Computed values

monoclinic Ga4AlIn3As8 in No. 6 by DFT (PBEsol) (remark: doubtful: it includes the strain energy of another functional's geometry) => formation energy -0.26 eV per atom
YNiSb in F-43m by PET-OMat-S (machine-learned potential) => volume 21.4 Å³ per atom; vs experiment: volume 20.96 Å³/atom (diffraction)
monoclinic Ga4SeS3 in No. 8, ultrathin sheet, 1L by PBEsol+D3(BJ) (remark: doubtful) => electron affinity 3.64 eV
SnGeO4 in I-4m2 by SCAN => calculated widest gap near the Fermi level 1.442 eV, calculated gap between filled and empty levels 1.442 eV